Calculated properties

We ran EV93 on a Ga atom occupying a Fe lattice site (site 3 of 5) in Co3 Fe5 Pt8 in Pm (1 out of 10) and found that its density of states within about 0.4 eV of the Fermi level is 0.744 states/eV per atom, its spin polarisation near the Fermi level is -55.70 %, its net spin moment of the cell is 45.34 μB and its largest spin moment on one atom is 3.149 μB. When Co3NiO8 in R-3m is calculated with rVV10, the density of states within about 0.4 eV of the Fermi level is 0.735 states/eV per atom, the spin polarisation near the Fermi level is -54.38 % and the largest spin moment on one atom is 0.704 μB. We ran PBEsol on a neutral vacant Co site (site 1 of 3) in Co5 V3 in Cmmm (32 atoms/cell) and found that its density of states within about 0.4 eV of the Fermi level is 1.142 states/eV per atom, its net spin moment of the cell is 0.000 μB and its largest spin moment on one atom is 0.000 μB. When a neutral vacant Ti site (site 2 of 3) in Co1 Cu3 Ti4 in I4mm (32 atoms/cell) is calculated with PBEsol, the density of states within about 0.4 eV of the Fermi level is 0.933 states/eV per atom. We ran rVV10 on Bi3 Hf4 Ni4 Sb1 in Fmm2 (remark: doubtful: the average over energy may be far from the value at the Fermi level itself, and can even change the other way) and found that its density of states within about 0.4 eV of the Fermi level is 0.635 states/eV per atom. We ran AM05 on a neutral vacant Ir site in Al4 Cu2 Ir1 Ni1 in Cmm2 (32 atoms/cell) and found that its density of states within about 0.4 eV of the Fermi level is 0.310 states/eV per atom. We ran PBEsol on a Zn atom occupying a Pt lattice site in fluorite-type PtAl2 (1 out of 8) and found that its density of states within about 0.4 eV of the Fermi level is 0.370 states/eV per atom. In experiments on Mn2AlB2 (Cmmm), the ordered moment is 0.71 μB (for Mn, at 1.6 K, by neutron diffraction). We ran PBEsol on Mn2AlB2 MAB phase and found that its density of states within about 0.4 eV of the Fermi level is 0.599 states/eV per atom, its spin polarisation near the Fermi level is 14.55 % and its largest spin moment on one atom is 0.355 μB. We ran HSE06 on LaAlGe in P63/mmc and found that its density of states within about 0.4 eV of the Fermi level is 0.302 states/eV per atom. We ran r2SCAN on a Zn atom occupying a Ga lattice site (site 2 of 3) in Ga4 Pt1 Rh3 Sr2 in P-4m2 (1 out of 16) and found that its density of states within about 0.4 eV of the Fermi level is 0.384 states/eV per atom. When Ag3 Cu4 in R3 is calculated with r2SCAN, the density of states within about 0.4 eV of the Fermi level is 0.276 states/eV per atom. We ran PBEsol on a neutral Pd interstitial in YbPdBi in F-43m (24-atom cell) (remark: doubtful) and found that its density of states within about 0.4 eV of the Fermi level is 5.428 states/eV per atom. When TaCoP in Pnma is calculated with SOGGA11, the density of states within about 0.4 eV of the Fermi level is 0.714 states/eV per atom. When a neutral Ge vacancy (next to 1 Ge and 3 Si) in Sn3Ge3Si4 in Cm (30-atom cell) is calculated with PBEsol, the density of states within about 0.4 eV of the Fermi level is 0.236 states/eV per atom. We ran SCAN+rVV10 on a Nb atom occupying a Ti lattice site (site 4 of 4) in C1 N4 Ti8 in P-4m2 (1 out of 16) and found that its density of states within about 0.4 eV of the Fermi level is 0.522 states/eV per atom. We ran HSE12 on Sn1 Ti3 in Pm-3m and found that its density of states within about 0.4 eV of the Fermi level is 0.745 states/eV per atom.